At the r2SCAN level, Fe2CoNi (space group No. 10) (remark: doubtful: it includes the strain energy of another functional's geometry) shows a formation energy per atom of 0.0 eV/atom.
At the PBE level, AlWMo2 (space group No. 10) (+0.8% biaxial strain in the (100) plane) shows an average DOS within approximately ±0.2 eV of the Fermi level of 0.686 states/eV per atom and a Fermi velocity averaged over the Fermi surface of 4.117 10⁵ m/s.
According to HSE06@PBE, Cd3Zn3Se2Te4 (space group P3m1) (+2% uniaxial strain along [1-100]) has a calculated band gap of 0.8 eV.
According to LDA, SnSi4Ge5 (space group R3m) has an average DOS within approximately ±0.2 eV of the Fermi level of 0.065 states/eV per atom.
According to SevenNet-0 (machine-learned potential), CrPt2CoO4 (space group C2/m) (-1.5% biaxial strain in the (001) plane) (remark: doubtful: it relaxed to a cell whose proportions differ from the given one's by over 8%) has a strain energy of 3.588 meV/atom and an average in-plane normal stress (+ tensile, − compressive) of -3.236 GPa.
According to revPBE, RuIr (space group Cmmm) has a net magnetization of 0.4 μB per atom.
At the r2SCAN level, ZrTi3Si4 (space group Pm) (at 2 GPa) shows an average DOS within approximately ±0.2 eV of the Fermi level of 0.274 states/eV per atom.
At the LAK level, In3PAsSb (space group No. 156) shows a formation energy per atom of -0.4 eV/atom.
According to PBEsol, 4H-BaRuO3 (space group No. 194) (+3% biaxial strain in the (0001) plane) has a lattice strain perpendicular to the (0001) planes of -1.742 %.
According to PET-OMat-S (machine-learned potential), TiAs (space group No. 194) (+2% biaxial strain in the (0001) plane) has a strain energy of 7.052 meV/atom and an average in-plane normal stress (+ tensile, − compressive) of 3.238 GPa.
According to LDA, TiVO4 (space group No. 119) (-1.5% biaxial strain in the (001) plane) has an average DOS within approximately ±0.2 eV of the Fermi level of 0.524 states/eV per atom, a spin polarization around the Fermi energy of 82.77 %, a maximum atom-resolved spin moment of 0.770 μ_B, a strain energy of 4.621 meV/atom and an average in-plane normal stress (+ tensile, − compressive) of -4.410 GPa.
According to GFN1-xTB (tight binding), Bi8Te9 (space group No. 166) (+1% biaxial strain in the (0001) plane) has an average volume per atom of 31 Å³/atom. Experiment gives unstrained Bi8Te9 (R-3m) a volume of 34.02 Å³/atom (diffraction).
At the LDA level, SrFe2TiO6 (space group No. 123) (remark: doubtful) shows an average DOS within approximately ±0.2 eV of the Fermi level of 0.676 states/eV per atom, a spin polarization around the Fermi energy of -73.68 % and a maximum atom-resolved spin moment of 2.336 μ_B.
At the vdW-DF level, Y4MgZnSe8 (space group No. 216) shows an average electron effective mass of 0.25 mₑ.
At the PBEsol level, Co3ISn2N (space group R3m) shows an average DOS within approximately ±0.2 eV of the Fermi level of 0.576 states/eV per atom, a spin polarization around the Fermi energy of 19.79 % and a maximum atom-resolved spin moment of 0.324 μ_B.
According to LDA (VWN), YHfN2 (space group No. 123) has an average DOS within approximately ±0.2 eV of the Fermi level of 0.208 states/eV per atom and a Fermi velocity averaged over the Fermi surface of 9.314 10⁵ m/s.
According to r2SCAN, Ba2ZrSnO6 (space group No. 225) has an average volume per atom of 14 Å³/atom.
According to WC, tetragonal LaOCl (space group P4/nmm) (remark: doubtful) has a direction-averaged hole mass mh (harmonic mean) of 1.031 mₑ.
According to PBE+D4, a 2D sheet of Bi2S3 has a formation energy per atom of -0.4 eV/atom.
According to SevenNet-l3i5 (machine-learned potential), Zn2SiO4 (space group No. 227) has a formation energy per atom of -1.9 eV/atom. As measured, Zn2SiO4 (R-3) has a formation enthalpy of -1636.7 kJ/mol, or -2.4233 eV/atom (298 K).
According to PBEsol, Bi2WO6 (space group No. 41) has a cell length a of 5.472 Å, a lattice constant b of 16.48 Å, a unit-cell edge length c of 5.475 Å, a ρ of 9.387 g/cm³, an average nearest-neighbor distance of 1.997 Å and a minimum first-shell coordination distance d_min of W of 1.803 Å. In experiments on Bi2WO6 (Aea2), a = 5.461 Å (nanostructure, powder XRD, on the paper's own axes). In experiments on Bi2WO6 (Pca21), the density is 9.5 g/cm³.
According to PBE, SrS (space group No. 225) (on the lattice of SrSe) has a calculated smallest direct gap of 3.006 eV. As measured, unstrained SrS (NaCl type, Fm-3m) has a smallest direct gap of 4.83 eV (single crystal, 2 K, direct gap at X point).
At the PBEsol level, HfW3Ge2Si6 (space group Cm) shows a ρ of 10.07 g/cm³, an average nearest-neighbor distance of 2.625 Å, a cell length a of 8.043 Å, a lattice constant b of 4.635 Å, a unit-cell edge length c of 9.235 Å and a β (conventional cell) of 90.03 degrees.
At the r2SCAN level, NaBiH6 (space group No. 148) (+0.75% biaxial strain in the (0001) plane) (remark: doubtful: so small a gap may close between the k-points) shows a calculated band gap of 0.1 eV.